DFT results

We ran GGA-PBEsol on cubic NbScCa2O6 (space group #225) and found that its electron effective mass is 0.56 mₑ. When monoclinic barium calcium tungstate (Ba2CaWO6) (space group #12) (+2% uniaxial strain along [001]) is calculated with DD-r2SCANH, the computed Eg is 5.27 eV. In experiments on unstrained Ba2CaWO6 (I4/m), the band gap is 3.6 eV (powder, diffuse reflectance). We ran SG4 on tetragonal CdRu2Sc3 (space group #123) and found that its Voigt–Reuss–Hill shear modulus is 49.42 GPa, its E_VRH is 129.0 GPa, its c11 is 206.1 GPa, its c12 is 80.83 GPa, its c13 is 76.55 GPa and its c33 is 134.8 GPa. When Sr3Ca3GeO8 (space group C2/m) (+3% biaxial strain in the (001) plane, other dimensions held) is calculated with r²SCAN, the elastic strain energy is 20.70 meV atom⁻¹ and the average in-plane stress (tensile positive) is 6.610 GPa. We ran PET-MAD-S 1.6+D3(BJ) (machine-learned potential) on As2OSeS (space group P1) (-0.8% biaxial strain in the (010) plane) and found that its elastic strain energy is 0.326 meV atom⁻¹ and its average in-plane stress (tensile positive) is -0.297 GPa. We ran HSE06+D3(BJ) on trigonal Zr2Hf3S6Se4 (space group #156) (at 2 GPa) and found that its computed minimum vertical band gap is 1.355 eV. We ran PET-OMat-S (machine-learned potential) on LaZr3 (space group P4/mmm) and found that its c44 is 29.42 GPa, its Poisson's ratio (Voigt–Reuss–Hill average) is 0.322, its aggregate compressional wave velocity VP is 3.673 km s⁻¹, its S-wave velocity of the polycrystalline material is 1.882 km s⁻¹ and its Debye temperature ΘD from the average sound velocity is 212.2 K. We ran DFT-LDA on tetragonal ZnCdGe2As4 (space group #82) and found that its lowest q = 0 optical phonon frequency ν_opt (minus sign if imaginary) is 53.83 1/cm.